Simulation summary

Formula  Space group  Case  experiment  Method  Result
L12 Cu3Au  -  -  a = 3.749 Å (simple cubic, cP4)  PBE  lattice constant a 3.795 Å; density 11.77 g/cm³; mean distance to the nearest neighbour 2.684 Å; shortest distance between two atoms 2.684 Å
Zn3STe2  #156  -  -  PBEsol  lattice constant a 4.119 Å; lattice constant c 20.30 Å
TiFe  Pm-3m  -  a = 2.979 Å, density = 6.5 g/cm³ (CsCl type)  PBEsol  lattice constant a 2.912 Å; density 6.973 g/cm³; mean distance to the nearest neighbour 2.522 Å; mean distance from Fe to its 8 nearest neighbours 2.522 Å
ZrTi2N3  #139  -  -  PBEsol  lattice constant a 3.080 Å; lattice constant c 13.01 Å
Ge2Si  I-4m2  -  -  r²SCAN  lattice constant a 3.948 Å; lattice constant c 16.76 Å
InAlS3  R3c  -  -  PBEsol  lattice constant a 6.297 Å; lattice constant c 16.81 Å; density 4.106 g/cm³; mean distance to the nearest neighbour 2.421 Å; shortest distance between two atoms 2.395 Å
LaIr3B2  #191  -  a = 5.543, c = 3.116 Å (diffraction)  r²SCAN  lattice constant a 5.574 Å; lattice constant c 3.108 Å
Ti3HfCN3  R3m  Bi substituting for Hf, 1 in 4  -  r²SCAN  lattice constant a 3.106 Å; lattice constant c 30.19 Å; mean distance from the doped site to its 6 nearest neighbours 2.347 Å; change in volume per atom 2.826 %
WC-type NbN  P-6m2  O substituting for N, 1 in 18  -  PBEsol  lattice constant a 2.933 Å; lattice constant c 2.860 Å; mean distance from the doped site to its 6 nearest neighbours 2.236 Å; change in volume per atom 0.106 %
indium antimonide  -  Pb incorporated on the In sublattice, 1 in 16  -  r²SCAN  lattice constant a 6.587 Å; mean distance from the doped site to its 4 nearest neighbours 2.981 Å; change in volume per atom 1.341 %
Ta4NbC5  #166  B incorporated on the C sublattice (site 2 of 3), 20% B  -  r²SCAN  lattice constant a 3.177 Å; lattice constant c 38.97 Å; mean distance from the doped site to its 6 nearest neighbours 2.270 Å; change in volume per atom 1.637 %
Mg2Cd4Zn4TeS9  R3m  far pair  -  r²SCAN  lattice constant a 8.048 Å; lattice constant c 49.90 Å; shortest distance between the two Te atoms 6.640 Å
hafnium silicate  #69  -  HfSiO4 (tetragonal, I41/amd): density = 7 g/cm³ (298 K)  PBEsol  lattice constant a 5.567 Å; lattice constant b 13.53 Å; lattice constant c 14.96 Å; density 3.190 g/cm³; mean distance to the nearest neighbour 1.721 Å; mean distance from Si to its 4 nearest neighbours 1.632 Å
Pt3SSe5  #156  Cl incorporated on the S sublattice, 1 in 4  -  PBE+D3(BJ)  lattice constant a 3.746 Å; lattice constant c 14.47 Å; mean distance from the doped site to its 3 nearest neighbours 2.589 Å; change in volume per atom 1.128 %
scandia  #164  -  Sc2O3 (Ia-3): density = 3.9 g/cm³  PBEsol  lattice constant a 3.355 Å; lattice constant c 5.544 Å; density 4.238 g/cm³; mean distance to the nearest neighbour 2.092 Å; shortest distance between two atoms 2.020 Å
Pb3HgSeTe3  Amm2  -  -  PBEsol  lattice constant a 4.532 Å; lattice constant b 12.12 Å; lattice constant c 9.267 Å; density 8.377 g/cm³; mean distance to the nearest neighbour 2.900 Å; mean distance from Pb to its 2 nearest neighbours 2.990 Å
HfOTe  #156  -  -  PBEsol  lattice constant a 3.538 Å; lattice constant c 5.369 Å; density 9.187 g/cm³; mean distance to the nearest neighbour 2.368 Å; shortest distance between two atoms 2.116 Å
SnSi3C4  Amm2  B substituting for C (next to 2 Si and 2 Sn), 1 in 16  -  PBEsol  lattice constant a 3.179 Å; lattice constant b 6.470 Å; lattice constant c 9.151 Å; mean distance from the doped site to its 4 nearest neighbours 2.014 Å; change in volume per atom 1.044 %
Ta2NbN3  #174  S incorporated on the N sublattice, 1 in 18  -  PBE  lattice constant a 5.286 Å; lattice constant c 2.941 Å; mean distance from the doped site to its 5 nearest neighbours 2.342 Å; change in volume per atom 2.780 %
3R-tungsten disulfide  #160  -  a = 3.149, c = 18.434 Å (3R), density = 7.73 g/cm³ (3R)  r²SCAN+D3(BJ)  lattice constant a 3.171 Å; lattice constant c 18.56 Å; density 7.644 g/cm³; mean distance to the nearest neighbour 2.405 Å; mean spacing of the layers 6.186 Å
Mo3Re  #123  -  -  r²SCAN  lattice constant a 4.441 Å; lattice constant c 3.136 Å
Sn2Si3  #8  -  -  PBEsol  lattice constant a 7.147 Å; lattice constant b 4.126 Å; lattice constant c 17.27 Å
sodium indate  #166  -  a = 3.235 Å (rhombohedral delafossite, hexagonal setting)  PBEsol  lattice constant a 3.245 Å; lattice constant c 16.39 Å
KBe2BO3F2  #155  Si incorporated on the B sublattice, 1 in 4  -  PBEsol  lattice constant a 4.477 Å; lattice constant c 19.02 Å; mean distance from the doped site to its 3 nearest neighbours 1.638 Å; change in volume per atom 3.235 %
GeSi7  #6  -  -  PBE  lattice constant a 6.401 Å; lattice constant b 3.873 Å; lattice constant c 6.708 Å
Mg6ZnO7  #12  Sb incorporated on the Mg sublattice (site 3 of 3), 1 in 18  -  r²SCAN  lattice constant a 9.939 Å; lattice constant b 3.004 Å; lattice constant c 9.176 Å; mean distance from the doped site to its 6 nearest neighbours 2.340 Å; change in volume per atom 4.622 %
MoCoGe  #157  Si incorporated on the Ge sublattice (next to 3 Co and 6 Mo), 1 in 9  -  PBE  lattice constant a 6.076 Å; lattice constant c 3.810 Å; mean distance from the doped site to its 9 nearest neighbours 2.494 Å; change in volume per atom -0.679 %
MnP-type platinum silicide  -  -  a = 5.595, b = 3.603, c = 5.932 Å (diffraction, on the paper's own axes)  PBEsol  lattice constant a 5.585 Å; lattice constant b 3.607 Å; lattice constant c 5.913 Å
Pt4GeSi3  #26  -  -  PBEsol  lattice constant a 3.624 Å; lattice constant b 11.94 Å; lattice constant c 5.627 Å
Cd2HgS2Se  P3m1  -  -  PBE  lattice constant a 4.269 Å; lattice constant c 10.45 Å
Hf3ZrN4  #221  C incorporated on the N sublattice (next to 6 Hf), 25% C  -  PBE  lattice constant a 4.578 Å; mean distance from the doped site to its 6 nearest neighbours 2.289 Å; change in volume per atom 1.885 %
Sn6As3I2Cl  #12  -  -  PBE  lattice constant a 7.487 Å; lattice constant b 12.99 Å; lattice constant c 7.944 Å